First-principles data

We ran sX-LDA on tetragonal ordered HfSn₀.₅Ge₀.₅O₄ (I-4m2) (remark: doubtful: it includes the strain energy of another functional's geometry) and found that its enthalpy of mixing ΔH_mix from the I41/amd end members HfGeO₄ and HfSnO₄ is 12.49 meV/atom.

We ran rVV10 on monoclinic Ca₂CdI₆ (C2/m) and found that its atomic volume is 39 Å3/atom.

When tetragonal Au₃Zn (P4/mmm) is calculated with PBEsol (remark: without LO-TO splitting), the highest phonon wavenumber at q = 0 (without LO–TO splitting) is 180 cm^-1.

We ran PBEsol on orthorhombic RbNa₂P (Pmmn) (using the CsNa₂P cell parameters) and found that its lowest Γ-point phonon frequency excluding acoustic modes (imaginary reported as negative) is 45.56 cm^-1.

We ran optB88-vdW on tetragonal ordered Mg₀.₂Hg₀.₄Zn₀.₄Se (I-4m2) (remark: doubtful: it includes the strain energy of another functional's geometry) and found that its ΔHf is -0.6 eV per atom.

When rock-salt YN (ε = +3% along [001], all other strain components zero) is calculated with GW (G₀W₀@HSE06), the calculated lowest direct bandgap is 1.669 eV. Experimentally, unstrained YN (Fm-3m) has a smallest direct gap of 1.45 eV (powder, optical absorption edge).

We ran optB88-vdW on MoVTe4 (P-6m2) (-4.5% uniaxial strain along [1-100], other dimensions held) and found that its calculated band-gap energy is 0.0 eV.

When chalcopyrite AgInTe₂ (external pressure of 0.5 GPa) is calculated with HSE06 (remark: without LO-TO splitting), the highest phonon wavenumber at q = 0 (without LO–TO splitting) is 168 cm^-1. When AgInTe2 (I-42d) at ambient pressure is measured, the highest zone-centre phonon is 168 cm⁻¹ (far-infrared reflectivity).